Computed values

When the (11-20) facet of Ba2N (space group R-3m, no. 166) (film 9.9 angstroms in thickness) is calculated with r²SCAN, the electronic density of states near the Fermi level (within about 0.2 eV) is 0.418 states/eV per atom.

We ran PET-OMAD-S (machine-learned potential) on a neutral Cd-on-Zn antisite in Cd3ZnTe4 (space group P-43m) (32-atom cell, from the pure elements) and found that its ΔE_f is 0.02 eV.

We ran PBE0@PBE on calcite-type AlBO3 (space group R-3c) and found that its calculated maximum bandgap in the neighbourhood of the Fermi energy is 8.771 eV and its calculated energy gap between occupied and unoccupied states is 8.771 eV.

We ran rev-vdW-DF2 on omega-WB2 and found that its electronic density of states near the Fermi level (within about 0.4 eV) is 0.285 states/eV per atom.

When the (010) facet of HfFeSi (space group Pnma, no. 62) (film 3.9 angstroms in thickness) is calculated with PBEsol (remark: doubtful), the nearest-neighbor distance averaged over all atoms is 2.336 angstrom, the slab thickness d between the centres of the outermost atoms is 2.479 angstrom and the min. internuclear distance is 2.298 angstrom.

When InSiGeNbO8 (space group I-4m2) is calculated with PBEsol, the electron effective mass m* is 1.37 m₀.

We ran HSE06+D3(BJ) on Ge at the Al position (Ge(Al)) in a sheet of AlCl3 (with 12.5% germanium) and found that its CBM depth below vacuum is 5.80 eV.

We ran r²SCAN on the neutral N vacancy (V(N)) in Hf3N4 (space group I-43d, no. 220) (N-rich environment, 28 atoms per supercell) (remark: doubtful) and found that its ΔE_f is 5.03 eV.

We ran PBE on MnFeNi2 (space group I-4m2, no. 119) and found that its magnetic moment is 1.84 μB/atom.

We ran LAK on a neutral Ge-on-Si antisite defect (Ge(Si)) (site 1 of 5) in SiGe (space group P1, no. 1) (30-atom host supercell) and found that its calculated maximum bandgap in the neighbourhood of the Fermi energy is 1.071 eV and its calculated energy gap between occupied and unoccupied states is 1.071 eV. Measurements on Si0.5Ge0.5 (alloy, amorphous) find an optical gap of 1.43 eV (film, hydrogenated a-Si,Ge:H, about 50 at.% Ge, magnetron sputtered, Tauc plot).

We ran PBE+rVV10L on the (010) facet of Nb2AsP (space group Imm2, no. 44) (film 6.9 angstroms in thickness) and found that its electron work function is 4.68 eV.

We ran LDA on the neutral Mg vacancy (V(Mg)) in MgZnSi2N4 (space group Pc, no. 7) (vs. pure elements, 32 atoms/cell) (remark: doubtful: it includes the strain energy of another functional's geometry) and found that its ΔE_f is 6.98 eV.

We ran AM05 on ZnSiO3 (space group C2/m) and found that its electron effective mass m* is 0.31 m₀.

When Na5LiC6 (space group Imm2) is calculated with r²SCAN+D3(BJ)-ATM, the calculated smallest valence-to-conduction band gap at the same k-point is 3.774 eV.

We ran PET-MAD-S 1.6 (machine-learned potential) on the (001) facet of Pt2Mo-type VNi2 (space group Immm, no. 71) (film 15.0 angstroms in thickness) and found that its specific surface energy is 2.83 J/m^2.

We ran PBEsol on a neutral Si-on-Ge antisite defect (Si(Ge)) in CoNiGeSi (space group Pmn21, no. 31) (32-atom host supercell) and found that its average displacement of first-nearest-neighbor atoms away from the defect site is -0.050 angstrom and its largest displacement of a host atom is 0.100 angstrom.

We ran PBEsol on Hf4ZrN5 (space group C2/m, no. 12) and found that its electronic density of states near the Fermi level (within about 0.4 eV) is 0.306 states/eV per atom.

When the (010) facet of IrPtGeSi (space group Pmc21, no. 26) (film 18.2 angstroms in thickness) is calculated with r²SCAN+SOC, the electron work function is 4.88 eV.

When the (101) surface of Th3Si2 (space group P4/mbm) (7.3 Å film) is calculated with r²SCAN, the nearest-neighbor distance averaged over all atoms is 2.800 angstrom, the slab thickness d between the centres of the outermost atoms is 6.263 angstrom and the min. internuclear distance is 2.416 angstrom.

When the neutral Se vacancy (V(Se)) (site 4 of 4) in Cd3SSe2 (space group Cm, no. 8) (vs. pure elements, 24 atoms/cell) is calculated with LDA (remark: doubtful: it includes the strain energy of another functional's geometry), the ΔE_f is 2.73 eV.

We ran PBE+D3(BJ) on AgInSe2 (space group P4/nmm, no. 129) and found that its electronic density of states near the Fermi level (within about 0.2 eV) is 0.286 states/eV per atom.

When HfZrN2 (space group P-6m2, no. 187) is calculated with PBEsol (remark: doubtful), the average Fermi velocity is 4.741 10⁵ m/s.

We ran PBEsol on a (010) film of Sn2GeSi (about 8 Å thick (on the ordered crystal's own axes), with C for the outermost Ge) and found that its electron work function is 4.21 eV.

When Pb at the Al position (Pb(Al)) (site 5 of 6) in Al6PAs5 (space group P3m1, no. 156) (1 in every 18 substituted) is calculated with PBE+D3(BJ) (remark: doubtful), the net spin magnetic moment per cell is 0.249 Bohr magnetons and the max. atomic spin moment m_s is 0.028 Bohr magnetons.

When a film with its surfaces parallel to the (110) planes of InBi (about 10 Å thick, with arsenic in place of the outermost bismuth) is calculated with r²SCAN, the CBM depth below vacuum is 4.50 eV.

When CdZn3O4 (space group Amm2, no. 38) is calculated with r²SCAN, the calculated band gap is 0.74 eV. Experimentally, CdZn3O4 (alloy, P63mc) has a band gap of 2.46 eV (film, near-band-edge luminescence).

When Sn at the Al position (Sn(Al)) in AlTaO4 (space group I41md, no. 109) (1 in every 6 substituted) is calculated with PBE, the substitution energy E_sub is 5.13 eV.

When a sheet of ZnCo3Br8 is calculated with PBEsol, the CBM depth below vacuum is 5.74 eV.

We ran PBEsol on the (010) facet of FePdNi (space group Imm2, no. 44) (film 5.3 angstroms in thickness) and found that its electronic density of states near the Fermi level (within about 0.2 eV) is 1.229 states/eV per atom, its spin polarisation near the Fermi level is -67.90 % and its max. atomic spin moment m_s is 3.050 Bohr magnetons.

We ran PBE+D3(BJ) on Cl at the S position (Cl(S)) (site 2 of 8) in Ta2WMoS8 (space group P1, no. 1) (1 in every 16 substituted) and found that its a-axis lattice constant is 3.226 angstrom, its cell length b is 5.600 angstrom, its lattice parameter c is 12.42 angstrom, its mean distance between the dopant and its 3 nearest neighbours is 2.500 angstrom and its ΔV/V (per-atom volumes) is 0.004 %.

We ran PBE on In2AlGaO6 (space group R3, no. 146) and found that its calculated band gap is 1.98 eV.

When the (10-10) surface of Sn3SeTe2 (space group P-3m1) (3.8 Å film) is calculated with PBE, the electron work function is 4.06 eV.